PET-OMAD-S (machine-learned potential) run on gallium aluminum phosphide GaAl2P3 (space group No. 71) finished: volume = 16 Å3/atom
HSE06 run on Ir-Ag-Cu compound IrAgCu3 (space group No. 8) finished: volume = 14 Å3/atom
r2SCAN run on beryllium mercury selenide BeHg4Se5 (space group No. 82) finished: volume = 26 Å3/atom
LDA run on Ag3In2GaTe6 (space group C2) finished: volume = 31 Å3/atom
MACE-MPA-0 (machine-learned potential) run on Sc-Ni-Al compound ScNi2Al (space group No. 194) finished: volume = 15 Å3/atom
MACE-MPA-0 (machine-learned potential) run on Sr2Sb2O2S3 (space group No. 12) finished: volume = 23 Å3/atom
r2SCAN run on Ca3LaPd2Zn4 (space group C2) finished: volume = 22 Å3/atom
vdW-DF2 run on Sn2Cd3SSe4 (space group No. 160) finished: volume = 27 Å3/atom
PBEsol run on HfCu2 (space group P6/mmm), +1.5% biaxial strain in the (0001) plane finished: volume = 15 Å3/atom
PBEsol run on V-Cr compound V2Cr3 (space group No. 139), (110) biaxial strain, ε = -1% finished: volume = 12 Å3/atom
HSE06 run on calcium lanthanum iron carbide Ca3LaFe4C4 (space group No. 107) finished: volume = 16 Å3/atom
PBEsol run on chalcopyrite AgGaTe2 finished: volume = 30 Å3/atom; vs experiment: volume = 29.51 Å³/atom (diffraction)
PBEsol run on HfGeSe4 (space group No. 88) finished: volume = 22 Å3/atom
rVV10 run on MoSeTe (space group No. 164) finished: volume = 24 Å3/atom
PBEsol run on strontium lanthanum platinum phosphide SrLaPt2P2 (space group No. 164) finished: volume = 21 Å3/atom
AM05 run on potassium cadmium tin sulfide K2CdSnS4 (space group No. 5), uniaxially strained by +1.6% along [010] finished: volume = 29 Å3/atom
r2SCAN run on Cs6OTe2 (space group No. 164) finished: volume = 43 Å3/atom
r2SCAN run on Ti5C2N3 (space group No. 187) finished: volume = 10 Å3/atom
BEEF-vdW run on ZrTaN (space group P4/nmm) finished: volume = 15 Å3/atom
HSE06 run on La-Ru compound LaRu (space group No. 194) finished: volume = 25 Å3/atom
PBEsol run on Ga2AsSb (space group P3m1), +1.2% uniaxial strain along [11-20] finished: volume = 26 Å3/atom
PBEsol run on monoclinic Ba2BiTaO6 finished: volume = 16 Å3/atom
MACE-MPA-0 (machine-learned potential) run on Cd-Au-Zn compound Cd2AuZn3 (space group No. 166) finished: volume = 18 Å3/atom
PBEsol run on Ta2NiIrPt2Zn2 (space group No. 21), (001) biaxial strain, ε = -0.8% finished: volume = 14 Å3/atom
PET-OMat-S+D3(BJ) (machine-learned potential) run on silver zinc gallium selenide AgZn2GaSe4 (space group No. 121) finished: volume = 24 Å3/atom
PET-OMat-S (machine-learned potential) run on Hf-Zr-Ir-Pt compound Hf2ZrIr6Pt3 (space group No. 12), (001) biaxial strain, ε = -1.5% finished: volume = 15 Å3/atom
vdW-DF-C09 run on Ba4SbCl5 (space group No. 71) finished: volume = 36 Å3/atom
r2SCAN run on enargite-type Cu3PS4, (001) biaxial strain, ε = -1.6% finished: volume = 17 Å3/atom; vs experiment: unstrained Cu3PS4 (Pmn21): volume = 17.52 Å³/atom (diffraction)
PBEsol run on MgIn2GeN4 (space group I-42m) finished: volume = 14 Å3/atom
LDA run on B1 NaF finished: volume = 12 Å3/atom; vs experiment: volume = 12.49 Å³/atom (341 K, diffraction)
PBEsol run on silver strontium phosphide Ag4SrP2 (space group No. 166) finished: volume = 19 Å3/atom
PET-OMAD-S (machine-learned potential) run on Ag-In compound AgIn5 (space group No. 123) finished: volume = 24 Å3/atom